Simulation summary

Task: estimate the r2SCAN meta-GGA result for a Ga dopant on a Si site (12-fold site) in C49-titanium disilicide (dopant: Ga, 25%).
Answer: DOS within ~0.4 eV of EF 0.311 states/eV per atom

Task: estimate the DFT (PBE) result for a neutral B-site vacancy (site 2 of 5) in GaB5N5P (P3m1) (supercell size: 48 atoms).
Answer: average displacement of first-nearest-neighbor atoms away from the defect site 0.174 Å and greatest distance moved by any host atom 0.218 Å

Task: estimate the DFT (PBE) result for platinum dibismuthide (PtBi2) (I4/mmm).
Answer: cell volume per atom 26 A^3/atom
When PtBi2 (Pa-3) is measured, the volume is 25.08 Å³/atom (diffraction).

Q: What does PBE0@PBE give for the (010) surface of GaAlN2 (Pmc21) (10.9 Å film)?
A: The ionization potential is 7.1 eV.

Task: estimate the PBE+D3(BJ) result for a nanosheet of tantalum diselenide (TaSe2) (P6_3/mmc) (4-layer).
Answer: work function Φ 5.4 eV
Experiment gives TaSe2 (P63/mmc) a work function of 5.5 eV (film, 4 layers, in-situ ultraviolet photoemission).

Task: estimate the PW91 result for Sc2AsPO8 (I-4m2).
Answer: electron effective mass m* 0.86 m0

Q: What does DFT-LDA give for the (11-20) surface of MnNiAl (P63/mmc) (8.3 Å film)?
A: The magnetic moment is 1.1 Bohr magnetons per atom.

Q: What does r2SCAN meta-GGA give for CoNiAl2 (P2_1)?
A: The formation energy is -0.5 eV atom⁻¹.

Q: What does PET-OMAD-S (machine-learned potential) give for the (11-20) surface of GaAlAsBi (R3m) (6.5 Å film)?
A: The surface energy γ is 0.4 J/m².

Q: What does DFT (PBEsol) give for Ga3P2As(100) surface (I-4m2) (7.8 Å slab)?
A: The electron affinity is 4.2 eV.

Q: What does DFT (PBEsol) give for the (0001) surface of 4H-Ag (P63/mmc) (12.1 Å film)?
A: The calculated bandgap energy is 0.0 eV.
In the lab, bulk Ag (Fm-3m) shows a band gap of 0 eV (a metal, no gap).

Task: estimate the DFT-LDA result for the (001) face of iron monoboride (FeB) (Pnma) (7.9 Å slab).
Answer: work function Φ 4.9 eV
When FeB (Pnma) is measured, the work function is 3.6 eV.

Task: estimate the r2SCAN meta-GGA result for AgAl(11-20) surface (R-3m) (8.7 Å slab) (remark: doubtful: it includes the strain energy of another functional's geometry).
Answer: surface energy γ 0.9 J/m²

Task: estimate the r2SCAN meta-GGA result for the neutral Pd self-interstitial in L12 LaPd3 (Pm-3m) (32-atom host supercell, Pd-rich regime).
Answer: formation energy 0.0 eV

Q: What does DFT-LDA give for the (110) face of magnesium oxide (MgO) (8.8 Å slab)?
A: The surface energy γ is 2.6 J/m².
Experimentally, MgO (Fm-3m) has a mean surface energy of 1.2 J/m² (approximate experimental value).

Q: What does HSE06@PBE give for the (110) face of cadmium telluride (CdTe) (11.7 Å slab)?
A: The calculated bandgap energy is 1.9 eV.
As measured, bulk CdTe (F-43m) has a band gap of 1.44 eV.

Task: estimate the PET-MAD-S 1.6 (machine-learned potential) result for CuPd (R-3m).
Answer: cell volume per atom 13 A^3/atom
In experiments on CuPd (Pm-3m), the volume is 13.34 Å³/atom (diffraction).

Task: estimate the MACE-MPA-0 (machine-learned potential) result for the (010) surface of HfMoSi (Pnma) (3.5 Å film).
Answer: surface energy γ 2.3 J/m²

Task: estimate the MACE-MPA-0+D3(BJ) (machine-learned potential) result for a neutral Bi-site vacancy in NaLaBiI (P4/mmm) (pure-element reservoirs, 32-atom supercell).
Answer: formation energy 2.6 eV

Q: What does LDA (VWN) give for the (010) face of titanium monosilicide (TiSi) (Cmmm) (12.4 Å slab) (remark: doubtful: it includes the strain energy of another functional's geometry)?
A: The surface energy γ is 1.5 J/m².

Task: estimate the DFT (PBEsol) result for YRe2GeC (Cmcm).
Answer: formation energy -0.3 eV atom⁻¹

Task: estimate the DFT (PBEsol) result for Co3Fe(111) surface (Pm-3m) (4.0 Å slab).
Answer: DOS within ~0.2 eV of EF 1.361 states/eV per atom, spin polarization near EF -70.69 % and largest single-site spin moment (m_max) 2.654 μB

Q: What does revPBE give for NiAg(11-20) surface (P-6m2) (9.6 Å slab)?
A: The DOS within ~0.2 eV of EF is 1.155 states/eV per atom, the spin polarization near EF is -63.00 % and the largest single-site spin moment (m_max) is 0.519 μB.

Task: estimate the MS2 result for a sheet of PtS2 (P-3m1) (2 layers) (remark: doubtful).
Answer: electron effective mass m* 0.38 m0